Task: estimate the r²SCAN result for V₄MoC₄ (space group I4/m).
Answer: lowest zone-center optical phonon frequency (negative if imaginary) 128.1 cm⁻¹

Task: estimate the SCAN result for PdSn (space group P6₃/mmc) (at the lattice parameters of AuSn).
Answer: density of states N(E) averaged over approximately EF ± 0.2 eV 0.480 states/eV per atom and ⟨vF⟩ 8.486 10⁵ m/s

Task: estimate the GGA-PBEsol result for RuIn₃ (space group P4₂/mnm) (biaxial ε∥ = +2%, (110) plane).
Answer: total energy per atom referenced to zero strain 9.412 meV/atom and direction-averaged in-plane stress σip (positive for tension) 3.320 GPa

Experimentally, In5P2As3 (alloy, F-43m) has a band gap of 0.79 eV (film, 77 K, photoluminescence).
Task: estimate the HSE result for In₅P₂As₃ (space group I-4m2).
Answer: theoretical minimum direct band gap 0.724 eV and direction-averaged hole mass mh (harmonic mean) 0.109 mₑ

Task: estimate the r²SCAN result for LaTi₂Zn₄ (space group I4/mmm).
Answer: E_f -0.30 eV per atom

Task: estimate the mBJ result for NaLi₃O₂ (space group Pn-3m).
Answer: electron effective mass 0.68 mₑ

Task: estimate the PET-OMat-S (machine-learned potential) result for CdHgS₂ (space group R3m) (pressurized to 3 GPa).
Answer: average volume per atom 25.2 A^3/atom

Task: estimate the r²SCAN result for Al₃GaO₄ (space group P1) (+2.4% axial strain in the [001] direction).
Answer: average volume per atom 14.9 A^3/atom

Task: estimate the r²SCAN result for Hf2TiMnAl3 (space group P6mm) (+2% uniaxial strain along [11-20], other dimensions held) (remark: doubtful; without LO-TO splitting).
Answer: top zone-centre optical mode 456 cm⁻¹

Experimentally, unstrained Ta2C (P-3m1) has a band gap of 0 eV (a metal, no gap).
Q: What does rSCAN give for α-Ta2C (space group P-3m1) (+1.2% shear strain between [11-20] and [1-100])?
A: The theoretical energy gap is 0.00 eV.

Task: estimate the optB86b-vdW result for Fe₂AlGe (space group P4/mmm).
Answer: average volume per atom 11.6 A^3/atom

Q: What does HSE give for TiAgAu (space group I4mm)?
A: The average volume per atom is 17.1 A^3/atom.